Calculations on substitutional Au on the Te site (6-fold site) in Te₄O₉ [R3̄] (on 1 of 8 sublattice sites) with HSE06+D3(BJ) yield a calculated largest energy gap near the Fermi level of 2.214 eV, a calculated energy separation between the highest filled and lowest empty states of 0.000 eV, a net spin magnetic moment per cell of 1 Bohr magnetons and a largest atomic spin magnetic moment of 0.073 Bohr magnetons.
Calculations on vacancy-ordered double perovskite Cs2TeBr6 [Fm-3m] with DSH yield a calculated largest energy gap near the Fermi level of 3.840 eV and a calculated energy separation between the highest filled and lowest empty states of 3.840 eV. Experiment gives it an optical gap of 2.2 eV (optical).
Calculations on substitutional Ge on the P site (site 2 of 3) in Al₅P₃AsSb [R3m] (on 1 of 12 sublattice sites) with r²SCAN (remark: doubtful: the moment doesn't fit the electron count, so bands are partly filled on this k-mesh) yield a calculated largest energy gap near the Fermi level of 0.695 eV and a calculated energy separation between the highest filled and lowest empty states of 0.000 eV.
Calculations on wurtzite CdS with WC yield a calculated largest energy gap near the Fermi level of 1.171 eV and a calculated energy separation between the highest filled and lowest empty states of 1.171 eV. When it is measured, the band gap is 2.41 eV (wurtzite, direct).
With r2SCAN+rVV10, we obtain for Be₂Cd₂Zn₃S₇ [Cm] a calculated largest energy gap near the Fermi level of 2.600 eV and a calculated energy separation between the highest filled and lowest empty states of 2.600 eV.
With LDA+SOC, we obtain for BaAl4S7 [Pmn21] a calculated largest energy gap near the Fermi level of 3.024 eV and a calculated energy separation between the highest filled and lowest empty states of 3.024 eV.
With HSE06, we obtain for Cu₆MnWSe₈ [P4̄m2] a calculated largest energy gap near the Fermi level of 0.342 eV, a calculated energy separation between the highest filled and lowest empty states of 0.000 eV and a largest atomic spin magnetic moment of 3.970 Bohr magnetons.
Calculations on Ba₂LaTaO₆ [R3̄] with DD-RSH-CAM yield a calculated largest energy gap near the Fermi level of 6.386 eV and a calculated energy separation between the highest filled and lowest empty states of 6.386 eV.
Calculations on InAl₂B₂As₅ [P1] with HSE06 yield a calculated largest energy gap near the Fermi level of 0.871 eV and a calculated energy separation between the highest filled and lowest empty states of 0.871 eV.
With HSE06, we obtain for BeHgGeSe₄ [I4̄] a calculated largest energy gap near the Fermi level of 1.740 eV and a calculated energy separation between the highest filled and lowest empty states of 1.740 eV.
Calculations on Ni₂SiO₄ spinel with DD-PBE0 yield a calculated largest energy gap near the Fermi level of 3.744 eV, a calculated energy separation between the highest filled and lowest empty states of 3.744 eV and a largest atomic spin magnetic moment of 1.695 Bohr magnetons. In the lab, Ni2SiO4 (Pnma) shows an ordered moment of 2.03 μB (for Ni, 2 K, neutron powder diffraction).
With HSEsol, we obtain for substitutional vanadium on the Zn site (4-fold site) in Zn₂Mo₃O₈ [P6₃mc] (on 1 of 4 sublattice sites) (remark: doubtful: a label or description may not fit the structure that was computed) a calculated largest energy gap near the Fermi level of 0.561 eV, a calculated energy separation between the highest filled and lowest empty states of 0.000 eV, a net spin magnetic moment per cell of 1 Bohr magnetons and a largest atomic spin magnetic moment of 1.775 Bohr magnetons. Experimentally, undoped Zn2Mo3O8 (P63mc) has a band gap of 1.9 eV.
Calculations on a neutral As-site vacancy (site 3 of 3) in GaAl₄P₂As₃ [R3m] (cell size N_atoms = 70) with HSE06 yield a calculated largest energy gap near the Fermi level of 1.491 eV and a calculated energy separation between the highest filled and lowest empty states of 0.000 eV.
With DSH, we obtain for a neutral P-on-Ga antisite in GaAl3PAs3 [Pmm2] (32-atom cell) (remark: doubtful) a calculated largest energy gap near the Fermi level of 0.708 eV.
Calculations on Sr substituting for Lu in KLi2LuSb2 [P-3m1] (1 in 4) with HSE06 yield a calculated largest energy gap near the Fermi level of 1.181 eV and a calculated energy separation between the highest filled and lowest empty states of 0.000 eV.
Calculations on substitutional Sb on the S site (site 1 of 4) in Pt₅S₈Se₂ [P3̄m1] (on 1 of 24 sublattice sites) with HSE06+D3(BJ) yield a calculated largest energy gap near the Fermi level of 0.269 eV and a calculated energy separation between the highest filled and lowest empty states of 0.000 eV.